DFT results

Q: What does GGA-PBEsol give for ZrHfO4 [I-4m2] (on the lattice of ZrTiO4)?
A: The calculated smallest direct gap is 4.372 eV.

Q: What does HSE06+D3(BJ) give for MgCdZn2S4 [P3m1] (+1.5% biaxial strain in the (0001) plane)?
A: The calculated smallest direct gap is 2.794 eV.

Task: estimate the HSE06 hybrid DFT result for HfSSe [P2/m] (+0.75% biaxial strain in the (100) plane).
Answer: calculated smallest direct gap 1.470 eV

Task: estimate the HSE06@PBE result for Sn2SO5 [C2/m].
Answer: calculated smallest direct gap 3.900 eV

Q: What does GW (G0W0@PBE) give for Tl2TeCl6 [Fm-3m]?
A: The calculated smallest direct gap is 3.642 eV.

Q: What does HSE06@PBE give for h-MgO [P6_3/mmc] (+0.75% uniaxial strain along [0001])?
A: The calculated smallest direct gap is 4.829 eV.
In the lab, unstrained MgO (rock salt, Fm-3m) shows a band gap of 7.83 eV.

Q: What does PBE0 give for HfZr3O8 [I-42m]?
A: The calculated smallest direct gap is 6.646 eV.

Task: estimate the HSE06@PBE result for HfSiC2 [P63mc] (-0.8% biaxial strain in the (0001) plane).
Answer: calculated smallest direct gap 1.866 eV

Q: What does PBE0 give for La2O2Te [I4/mmm]?
A: The calculated smallest direct gap is 3.764 eV.

Task: estimate the HSE06@PBE result for a 2D sheet of SnSb2Te4 (-1% biaxial strain in its plane).
Answer: calculated smallest direct gap 0.942 eV

Task: estimate the HSEsol result for MgCd2ZnO4 [P3m1].
Answer: calculated smallest direct gap 1.403 eV

Task: estimate the r2SCAN meta-GGA result for Al2In2BiAs2Sb [Pmm2] (-1% uniaxial strain along [010]) (remark: doubtful: the gap is so narrow that the bands may be crossed or inverted).
Answer: calculated smallest direct gap 0.051 eV

Q: What does PBE0@PBE give for CdBeSeTe [Pmm2]?
A: The calculated smallest direct gap is 2.553 eV.

Q: What does GLLB-SC give for a 2D sheet of SbI3 (+0.8% biaxial strain in its plane)?
A: The calculated smallest direct gap is 3.634 eV.

Q: What does rev-vdW-DF2 give for GaN [P6_3/mmc]?
A: The calculated smallest direct gap is 1.631 eV.
Experiment gives GaN (wurtzite, P63mc) a band gap of 3.42 eV (300 K).

Q: What does HSE06@PBE give for InGa2N3 [Cm] (+3% biaxial strain in the (001) plane)?
A: The calculated smallest direct gap is 1.707 eV.

Q: What does GW (G0W0@PBE) give for ScGaN2 [P3m1]?
A: The calculated smallest direct gap is 3.002 eV.

Task: estimate the GW (G0W0@PBE) result for rock-salt CsH [Fm-3m].
Answer: calculated smallest direct gap 4.172 eV
In the lab, it shows a band gap of 4.4 eV (at zero pressure).

Q: What does B3LYP give for rutile NiF2 (+2.4% biaxial strain in the (001) plane)?
A: The calculated smallest direct gap is 5.541 eV and the largest local spin magnetic moment μ_spin is 1.757 μB.
Experiment gives unstrained NiF2 (P42/mnm) a band gap of 9.0 eV. Experiment gives unstrained NiF2 (rutile, P42/mnm) an ordered moment of 2 μB (for Ni).

Q: What does GGA-PBE give for Ta2O5 [I4/mmm]?
A: The calculated smallest direct gap is 1.727 eV.
When Ta2O5 (Amm2) is measured, the band gap is 4.0 eV (powder, diffuse reflectance).

Task: estimate the HSE06 hybrid DFT result for Y2Ga3Al3N8 [Pm].
Answer: calculated smallest direct gap 3.728 eV

Q: What does r2SCAN meta-GGA give for Li2TaNbO6 [Pmm2]?
A: The calculated smallest direct gap is 2.484 eV.

Q: What does HSE06@PBE give for InGaO3 [R32]?
A: The calculated smallest direct gap is 3.031 eV.
Experimentally, InGaO3 (β-Ga2O3 type, C2/m) has a band gap of 3.3 eV (approximate).

Q: What does WC give for 2H-BaMnO3 [P63/mmc] (spins alternating (0001) planes)?
A: The calculated smallest direct gap is 1.971 eV.

Q: What does GGA-PBE give for GaSc4Al2N7 [I4mm]?
A: The calculated smallest direct gap is 0.311 eV.

Q: What does r2SCAN meta-GGA give for PdSb2 [C2/c]?
A: The calculated smallest direct gap is 0.423 eV.

Task: estimate the HSEsol result for PbSc2ZrO6 [R32] (at 16 GPa).
Answer: calculated smallest direct gap 3.046 eV

Task: estimate the DFT-LDA result for GeBi2Sb2Te7 [P3m1] (+2.25% shear strain between [1-100] and [0001]).
Answer: calculated smallest direct gap 0.200 eV

Task: estimate the HSE06 hybrid DFT result for Hf2ZrTiS8 [P2/m] (+4.5% uniaxial strain along [010], other dimensions held).
Answer: calculated smallest direct gap 1.308 eV

Task: estimate the HSE03 result for Mg8S5Se3 [P3m1].
Answer: calculated smallest direct gap 3.472 eV

Task: estimate the GW (G0W0@PBE) result for BaSrTi2O6 [P4/mmm].
Answer: calculated smallest direct gap 3.151 eV
Experimentally, BaSrTi2O6 (alloy, Pm-3m) has a smallest direct gap of 3.96 eV (film, optical transmittance).

Task: estimate the HSE03 result for CuInBr4 [P2/m].
Answer: calculated smallest direct gap 1.510 eV